compound & symmetry & case & method & remark & calculated Eg [eV] & measured \\
\hline
Ga2Al3Sb5 & Cm, no. 8 & -3% (001) biaxial strain & GLLB-SC & - & 1.12 & - \\
rocksalt lithium chloride & - & at 4.5 gigapascals & DFT-r2SCAN & doubtful & 7.67 & LiCl (rock salt, Fm-3m) at ambient pressure: band gap 9.4 eV (mostly low-temperature values) \\
Ge3Si3N8 & Cc, no. 9 & - & GLLB-SC & - & 5.25 & - \\
red copper oxide & Pn-3m, no. 224 & +0.75% (001) biaxial strain & GW (G₀W₀@PBE) & - & 1.11 & unstrained Cu2O (Pn-3m): band gap 2.17 eV (300 K, direct) \\
AlBN2 & Pmmn, no. 59 & - & HSE06@PBE & - & 4.68 & - \\
Pb2SSe & Amm2, no. 38 & - & PBE0 & - & 1.89 & PbS0.5Se0.5 (alloy, Fm-3m): band gap 0.33 eV (300 K) \\
BaAgTeF & P4/nmm, no. 129 & - & PBE0 & - & 3.22 & - \\
smithsonite (ZnCO3) & R-3c & - & mBJ & - & 6.10 & - \\